DFT results

In2CS(11-20) (space group No. 156), 7.6 Å thick film by HSE06+D4 → electron affinity 4.11 eV
TaN, (11-20) film, about 7 Å thick, with W for the outermost Ta by r²SCAN → work function 4.94 eV
NaAg2SbS4(100) (space group No. 121), 15.2 Å thick film by LDA → mean distance to the nearest neighbour 2.412 Å, distance between the film's outermost nuclei 14.92 Å, shortest distance between two atoms 2.330 Å
Mg3GaAlO6 (space group R3m), neutral Al interstitial, 44-atom cell, from the pure elements by r2SCAN+D3(BJ) (remark: doubtful: it includes the strain energy of another functional's geometry) → formation energy 2.42 eV
HfNF (space group F-43m), (110) surface, 5.4 Å film by HSE06@PBE → ionization energy 5.71 eV
Pb4TeSSe2(110) (space group No. 99), 15.4 Å thick film by PBEsol → mean distance to the nearest neighbour 2.880 Å, distance between the film's outermost nuclei 12.75 Å, shortest distance between two atoms 2.734 Å
BaMg2Tl(110) (space group No. 225), 5.4 Å thick film by PBE+D3(BJ) (remark: doubtful) → density of states within about 0.2 eV of the Fermi level 0.833 states/eV per atom
MnS (space group No. 166) by PBEsol → lattice constant a 3.579 Å, lattice constant c 8.652 Å
TaO2 (space group No. 141) by rev-vdW-DF2 → volume 11.8 Å³ per atom; vs experimental value: TaO2 (I41/a): volume 11.31 Å³/atom (diffraction)
cuprite (Cu2O), (111)-oriented surface, 7.3 Å thick film by PBEsol → electron affinity 4.26 eV; vs experimental value: Cu2O (cuprite, Pn-3m): electron affinity 3.1 eV (300 K, approximate value)
CsGaS2-mC16(001) (space group No. 15), 13.8 Å thick film by PBE+D3(BJ) → electron affinity 2.58 eV
SnGe4 (space group No. 119), point defect Sb_{Ge} (site 2 of 5), doped with 12.5% antimony by PBE → lattice constant a 4.314 Å, lattice constant c 30.35 Å, mean distance from the doped site to its 4 nearest neighbours 2.802 Å, change in volume per atom 7.151 %
SrH2(111) (space group No. 225), 6.8 Å thick film by PBE → electron affinity 2.18 eV
Al5Sb2PAs2 (space group Cm) by PBEsol → volume 24.7 Å³ per atom
TaWSe4 (space group No. 187), +0.5% biaxial strain in the (0001) plane by PBE+D3(BJ) → density of states within about 0.4 eV of the Fermi level 0.366 states/eV per atom
HfZrSi2(010) (space group No. 11), 7.6 Å thick film by WC → work function 3.64 eV
RuRh (space group R-3m), (11-20) surface, 5.3 Å film by PBE → surface energy 2.78 J/m²
KNaLi6Pb2O8 (space group No. 1) by r²SCAN → mean electronic relative permittivity 3.599, long-wavelength refractive index (mean over directions) 1.897
BaTeO3 (space group P21/m), (001) surface, 13.5 Å film by r²SCAN → mean distance to the nearest neighbour 2.047 Å, distance between the film's outermost nuclei 11.70 Å, shortest distance between two atoms 1.867 Å
Ge4Si (space group No. 119), point defect P_{Si}, 1/6 substitution by r²SCAN → substitution energy 0.70 eV
SiC (space group R-3m), (11-20) surface, 4.6 Å film by r²SCAN → surface energy 2.57 J/m²; vs experimental value: SiC (phase not stated): mean surface energy 2.8 J/m² (ceramic)
Sc6InN7 (space group No. 12), point defect In_{Sc}⁰ (site 3 of 3), supercell size: 28 atoms, reference: pure elements by PBEsol → formation energy 4.78 eV
SnGeBi4Te8 (space group No. 2), two-dimensional crystal, 2L by SCAN → ionization energy 5.07 eV
insoluble anhydrite (CaSO4), (100)-oriented surface, 3.5 Å thick film by r²SCAN → electron affinity 1.59 eV
MgNi2P(100) (space group No. 62), 12.8 Å thick film by PBEsol → work function 3.51 eV
MgZnO2(100) (space group No. 31), 9.8 Å thick film by PBEsol → ionization energy 5.75 eV
Ru4Al3Ge (space group No. 229) by PET-OMAD-S (machine-learned potential) → volume 13.1 Å³ per atom
Cu4Al3 (space group No. 12) by PBEsol → volume 12.9 Å³ per atom
In2TeSe (space group No. 156), two-dimensional crystal, 1L nanosheet by PET-MAD-S 1.6+D3(BJ) (machine-learned potential) → formation energy -0.48 eV per atom
VWSi (space group No. 189) by PET-OMat-S (machine-learned potential) → volume 14.2 Å³ per atom
cattierite (CoS2), (001)-oriented surface, 5.4 Å thick film by PBE → largest spin moment on one atom 0.800 μB
Fe3Co2Ni (space group No. 123) by PET-OMat-S (machine-learned potential) → lowest optical phonon at the zone centre (negative if imaginary) 138.0 cm⁻¹